Calculated properties

Co3Mn (No. 221) / LDA / calculated band gap: 0.0 eV
Sc3InN4 (Pm-3m) / WC / hole conductivity effective mass (directional harmonic mean): 0.545 m_0
CGe5Si3Sn3 (No. 156) / LDA / DOS near EF (about ±0.4 eV): 0.120 states/eV per atom
delta3-MoN, uniaxial strain ε = -1.5% along [0001] / GGA-PBEsol / mean atomic volume: 10 Å^3/atom [measured: unstrained MoN (P63mc): volume = 10.01 Å³/atom (diffraction)]
AlAs3Ga3Sb (No. 8) / GFN1-xTB (tight binding) / Debye temperature ΘD from the average sound velocity: 264.9 K
SnPtS4 (P2/m) / PBE0 / calculated band gap: 2.0 eV
hcp Sr (P63/mmc) / rev-vdW-DF2 / DOS near EF (about ±0.2 eV): 1.223 states/eV per atom / VRH shear modulus G: 6.61 GPa / VRH Young's modulus: 16.70 GPa / energy relative to fcc: 9.26 meV atom⁻¹ / Poisson's ratio (Hill): 0.264 / longitudinal sound speed in the polycrystalline material: 2.799 km/s [measured: Sr (Fm-3m): Young's modulus = 15.69 GPa (polycrystal, 298 K), Poisson's ratio = 0.284; Sr (α (A1), Fm-3m): shear modulus = 6.03 GPa (298 K); Sr (α (Cu type, fcc), Fm-3m): longitudinal speed of sound = 2780 m/s]
ordered NbAs0.25P0.75 (No. 5), under +4.5% shear between [001] and [010] / r²SCAN / E_strain: 10.85 meV atom⁻¹ / shearing stress: 4.806 GPa
CoFe (No. 187), keeping the FePd lattice / rVV10 / net magnetic moment μ: 2.2 Bohr magnetons per atom [measured: unstrained CoFe (Pm-3m): saturation moment per atom = 2.5 μB (0 K)]
CoIrNi2Si4 (No. 6) / GGA-PBE / mean atomic volume: 13 Å^3/atom
InN2Y (No. 123) / GGA-PBEsol / VRH shear modulus G: 106.9 GPa / VRH Young's modulus: 263.3 GPa / elastic constant C11: 314.6 GPa / elastic constant C12: 78.36 GPa / elastic constant C13: 95.82 GPa / elastic constant C33: 301.2 GPa
Al4Co2MoW (No. 25), biaxially strained by +1% in the (001) plane / GGA-PBEsol (remark: not the ground state) / net magnetic moment μ: 0.1 Bohr magnetons per atom
CdMnSe2 (No. 156) / GGA-PBE / calculated band gap: 0.2 eV
Ga3O6Sc (No. 146) / GFN1-xTB (tight binding) / K0: 127 GPa
zinc-blende SeZn (No. 216) / PBE+D3(BJ) / mean atomic volume: 23 Å^3/atom [measured: volume = 22.55 Å³/atom (diffraction)]
SnCO4 (P21) / PBE+D3 (remark: doubtful) / hole conductivity effective mass (directional harmonic mean): 4.061 m_0